{"formula": "D03-ordered Fe3Al", "case": "Hg_Al center, substitution level 1/8", "xc": "DFT (r2SCAN)", "lattice parameter along the a axis [Å]": 5.826, "mean distance between the dopant and its 8 nearest neighbours [Å]": 2.592, "ΔV/V (per-atom volumes) [%]": 2.101}
{"formula": "wurtzite InSb", "sg": "P63mc", "xc": "DFT-PBEsol", "lattice parameter along the a axis [Å]": 4.596, "c-axis lattice parameter [Å]": 7.577, "experiment": "InSb (P63mc): a = 4.571, c = 7.522 Å (nanostructure, X-ray diffraction)"}
{"formula": "K4PdP2S8", "sg": "P-1", "case": "Te_S center (site 1 of 4), 6.25% Te doping", "xc": "DFT (r2SCAN)", "lattice parameter along the a axis [Å]": 6.423, "b [Å]": 6.964, "c-axis lattice parameter [Å]": 9.153, "mean distance between the dopant and its 2 nearest neighbours [Å]": 2.539, "ΔV/V (per-atom volumes) [%]": 2.134}
{"formula": "La2Au3GaAl4", "sg": "C222", "case": "Y substituting for La, 1 in 6", "xc": "DFT (r2SCAN)", "lattice parameter along the a axis [Å]": 6.203, "b [Å]": 6.231, "c-axis lattice parameter [Å]": 10.57, "mean distance between the dopant and its 16 nearest neighbours [Å]": 3.374, "ΔV/V (per-atom volumes) [%]": -1.091}
{"formula": "ordered Ga0.25Al0.75P0.75As0.25", "sg": "Cm", "xc": "DFT (r2SCAN)", "lattice parameter along the a axis [Å]": 12.95, "b [Å]": 3.904, "c-axis lattice parameter [Å]": 6.763}
{"formula": "Ba2SnTe3", "sg": "P-3m1", "xc": "DFT (r2SCAN)", "lattice parameter along the a axis [Å]": 4.843, "c-axis lattice parameter [Å]": 11.88}
{"formula": "ScPtGe", "sg": "Pnma", "xc": "DFT (r2SCAN)", "lattice parameter along the a axis [Å]": 6.645, "b [Å]": 4.220, "c-axis lattice parameter [Å]": 7.428, "volumetric mass density [g/cm³]": 9.971, "average distance from each atom to its closest neighbor [Å]": 2.617, "shortest interatomic distance [Å]": 2.483, "experiment": "a = 6.589 Å (Guinier powder X-ray diffraction, on the paper's own axes)"}
{"formula": "ordered Hf0.5Ti0.5TaO4", "sg": "Cm", "xc": "DFT (r2SCAN)", "lattice parameter along the a axis [Å]": 10.69, "b [Å]": 3.873, "c-axis lattice parameter [Å]": 8.043}
{"formula": "ZrCoCu2", "sg": "I4/mmm", "xc": "DFT-PBEsol", "lattice parameter along the a axis [Å]": 3.581, "c-axis lattice parameter [Å]": 8.241, "volumetric mass density [g/cm³]": 8.713, "average distance from each atom to its closest neighbor [Å]": 2.532, "shortest interatomic distance [Å]": 2.532}
{"formula": "RbCu2VS4", "sg": "Ama2", "case": "Cl_S center (next to 2 Cu and 1 V), substitution level 1/16", "xc": "hybrid DFT (HSE06)", "lattice parameter along the a axis [Å]": 7.585, "b [Å]": 18.58, "c-axis lattice parameter [Å]": 5.513, "mean distance between the dopant and its 3 nearest neighbours [Å]": 2.623, "ΔV/V (per-atom volumes) [%]": 1.972}
{"formula": "YIr4B4", "sg": "P42/n", "case": "S_B center, substitution level 1/16", "xc": "DFT (r2SCAN)", "lattice parameter along the a axis [Å]": 7.587, "c-axis lattice parameter [Å]": 4.020, "average nearest-neighbor distance at the doped site [Å]": 2.306, "ΔV/V (per-atom volumes) [%]": 1.020}
{"formula": "Ag5Cu6Al", "sg": "Cm", "xc": "DFT (r2SCAN)", "lattice parameter along the a axis [Å]": 13.79, "b [Å]": 2.781, "c-axis lattice parameter [Å]": 10.21}
{"formula": "Ta5Nb4", "sg": "Fmmm", "xc": "DFT (r2SCAN)", "lattice parameter along the a axis [Å]": 4.668, "b [Å]": 9.920, "c-axis lattice parameter [Å]": 14.02, "volumetric mass density [g/cm³]": 13.05, "average distance from each atom to its closest neighbor [Å]": 2.844, "mean nearest-neighbour (NN) distance of tantalum for a coordination number of 8 [Å]": 2.866}
{"formula": "SnPtSe4", "case": "2D form", "xc": "DFT (r2SCAN)", "lattice parameter along the a axis [Å]": 3.773, "b [Å]": 6.521, "height difference Δz between the highest and lowest atoms [Å]": 2.999}
{"formula": "AuHf", "sg": "P4/nmm", "xc": "DFT (r2SCAN)", "lattice parameter along the a axis [Å]": 3.484, "c-axis lattice parameter [Å]": 6.324, "experiment": "a = 3.46 Å (TiCu type (B11))"}
{"formula": "Ti2InN MAX phase", "case": "Ca_In center, substitution level 1/8", "xc": "DFT (r2SCAN)", "lattice parameter along the a axis [Å]": 3.082, "c-axis lattice parameter [Å]": 14.17, "mean distance between the dopant and its 12 nearest neighbours [Å]": 3.083, "ΔV/V (per-atom volumes) [%]": 1.916}